Computed values

According to r2SCAN, Ba2ZrHfO6 (P4/mmm) has an average volume per atom of 14.7 Å³/atom. According to PET-OMat-S+D3(BJ) (machine-learned potential), Zn3In2S6 (P3m1) (+2.25% uniaxial strain along [1-100]) has an average volume per atom of 21.6 Å³/atom. Experiment gives unstrained Zn3In2S6 (P3m1) a volume of 22.29 Å³/atom (diffraction). At the PBE level, indium gallium zinc oxide (R3m) (+2.4% (0001) biaxial strain) shows an average volume per atom of 12.4 Å³/atom. According to LDA, InAlO3 (P63/mmc) has an average volume per atom of 10.7 Å³/atom. According to PET-OMAD-S+D3(BJ) (machine-learned potential), AgI (Fm-3m) (+0.8% biaxial strain in the (001) plane) has an average volume per atom of 25.8 Å³/atom. Measurements on unstrained AgI (P6mm) find a volume of 34.45 Å³/atom (diffraction). At the optB88-vdW level, pyrite-type silicon(IV) oxide (8 GPa) shows an average volume per atom of 7.4 Å³/atom. In the lab, SiO2 (P3221) at ambient pressure shows a volume of 13.03 Å³/atom (diffraction). At the r2SCAN+rVV10 level, Sn2S3Se (Cm) shows an average volume per atom of 23.9 Å³/atom. At the PBEsol level, ordered PdGe0.5Si0.5 (Pmc21) shows an average volume per atom of 15.2 Å³/atom.